Ge substituting for Sb (site 3 of 3) in InAl5As3Sb3 in P3m1 (1 in 9) was studied in r²SCAN+rVV10 (remark: doubtful: it includes the strain energy of another functional's geometry), where its ΔE_sub equals 0.56 eV.
Within optB86b-vdW, In substituting for Zn (site 1 of 2) in monoclinic ZnP2 (1/8 substitution) is found to have a calculated maximum gap around the Fermi energy of 0.683 eV and a calculated HOMO-LUMO energy gap ΔEHL of 0.000 eV. When undoped ZnP2 (beta, monoclinic, P21/c) is measured, the band gap is 1.6 eV (exciton optical spectroscopy).